Computed values

According to DFT-PBEsol, hexagonal close-packed yttrium has a V/N of 31.3 Å^3/atom. As measured, it has a volume of 33.18 Å³/atom (diffraction). According to DFT-r2SCAN, CsCl-type IrAl has a ΔEf of -1.04 eV per atom. When it is measured, the formation enthalpy is -185 kJ/mol (give or take 0.018, by direct synthesis calorimetry). At the DFT-PBE level, IrAu (P6̄m2, hexagonal) shows a V/N of 16.1 Å^3/atom. According to SCAN, beta-tin silicon (I4₁/amd, tetragonal) has a V/N of 15.1 Å^3/atom. As measured, Si (Fd-3m) has a volume of 20.02 Å³/atom (diffraction). According to DFT-PBEsol, A15 Mo₃Ge has a λep of 0.458 and an electron mean free path λ (300 K) of 6.544 nm. When it is measured, the electron–phonon coupling constant is 0.46 (A15, by McMillan's formula, disordered sample, residual resistivity about 45 uohm cm, mu*=0.1). At the DFT-PBEsol level, ordered Hf₀.₂₅Ti₀.₇₅N (P4/mmm, tetragonal) shows a ΔEf of -1.88 eV per atom. According to DFT-r2SCAN, sodium (Na) (C2/m, monoclinic) has a V/N of 37.7 Å^3/atom. Experiment gives Na (Im-3m) a volume of 37.71 Å³/atom (5 K, diffraction). According to DFT-r2SCAN, TaInS₂ (P6̄m2, hexagonal) has a V/N of 20.9 Å^3/atom. At the PET-OMat-S (machine-learned potential) level, ScAuO₂ (P6₃/mmc, hexagonal) shows a V/N of 14.2 Å^3/atom. At the DFT-PBEsol level, β-strontium cyanamide (biaxial ε∥ = -0.8%, (0001) plane) shows a lattice constant a of 3.914 Å, a unit cell dimension c of 15.15 Å, a crystallographic density Dx of 3.164 g/cc, a mean nearest-neighbor separation of 1.578 Å, a shortest Sr–X distance (X in the first shell) of 2.601 Å and a first-shell Sr bond distance (max.) of 2.601 Å. Experiment gives unstrained SrCN2 (R-3m) a = 3.973, c = 15.028 Å (293 K, diffraction). According to SCAN, TaRuRhAl (P4mm, tetragonal) has a DOS near EF (about ±0.2 eV) of 0.538 states/eV per atom and a ⟨vF⟩ of 4.642 10⁵ m/s. At the DFT-PBEsol level, magnesium sulphide (MgS) (P6₃mc, hexagonal) shows a G_VRH of 18.13 GPa, a Young's modulus (Voigt–Reuss–Hill average) of 49.29 GPa, an elastic constant C11 of 84.81 GPa, an elastic constant C12 of 50.35 GPa and an elastic constant C13 of 41.60 GPa. At the PET-OMAD-S (machine-learned potential) level, defect chalcopyrite HgAl₂Se₄ shows a G_VRH of 19.54 GPa, a Young's modulus (Voigt–Reuss–Hill average) of 49.55 GPa, an elastic constant C11 of 51.59 GPa, an elastic constant C12 of 23.05 GPa, an elastic constant C13 of 29.72 GPa and an elastic constant C33 of 52.83 GPa. At the DFT-PBE level, α-Mg3Bi2 (P-3m1) shows an elastic constant C44 of 11.17 GPa, a Hill-averaged Poisson ratio of 0.335, a polycrystalline longitudinal sound velocity of 3.107 km s⁻¹, a transverse sound velocity vt of the polycrystalline aggregate of 1.547 km s⁻¹ and a ΘD (elastic) of 169.1 K. In experiments on Mg3Bi2 (P-3m1), the longitudinal speed of sound is 3.12 km/s (polycrystal, resonant ultrasound spectroscopy), the transverse speed of sound is 1.522 km/s (polycrystal, resonant ultrasound spectroscopy) and the Debye temperature is 175 K (single crystal, calorimetric, T^3 term of low-temperature heat capacity). According to SCAN, 3R-silver indium oxide (+1% (0001) biaxial strain, out-of-plane dimension fixed) has a conduction-band effective mass of 0.31 m0. At the DFT-PBEsol level, LiTiO₂ (P3̄m1, trigonal) shows a DOS near EF (about ±0.2 eV) of 0.338 states/eV per atom, a ⟨vF⟩ of 4.478 10⁵ m/s, a ħω_p (directional average) of 4.506 eV, a Drude plasma frequency for light polarized in the basal plane of 5.452 eV, a ħω_p,c of 1.216 eV and an orientationally averaged ρλ figure of merit of 11.19 10⁻¹⁶ Ω m².